Q: What does HSE06 hybrid DFT give for SrTlO6I (space group P312)?
A: The mean atomic volume is 15.3 Å^3/atom.

Task: estimate the r2SCAN meta-GGA result for Ti2Ag (space group Fmmm).
Answer: mean atomic volume 17.1 Å^3/atom

Q: What does r2SCAN meta-GGA give for Cd3S2Te (space group Cm) (Cm order)?
A: The mean atomic volume is 28.4 Å^3/atom.

Measurements on GaAsO4 (P3121) find a volume of 13.63 Å³/atom (293 K, diffraction).
Task: estimate the CHGNet 0.3.0+D3(BJ) (machine-learned potential) result for GaAsO4 (space group C2/m) (remark: doubtful: it relaxed to a cell whose proportions differ from the given one's by over 8%).
Answer: mean atomic volume 11.4 Å^3/atom

Q: What does DFT (PBEsol) give for SrCaY4O8 (space group F-43m)?
A: The mean atomic volume is 16.0 Å^3/atom.

Task: estimate the optB86b-vdW result for the tin silicide SnSi2 (space group I4/mmm).
Answer: mean atomic volume 19.6 Å^3/atom

Q: What does r2SCAN meta-GGA give for the barium vanadium oxide BaV2O5 (space group C2/m)?
A: The mean atomic volume is 12.1 Å^3/atom.

As measured, unstrained Pt7Cu (Fm-3m) has a volume of 14.77 Å³/atom (diffraction).
Task: estimate the DFT (PBEsol) result for Pt7Cu (space group Fm-3m) (+2% uniaxial strain along [111]).
Answer: mean atomic volume 14.8 Å^3/atom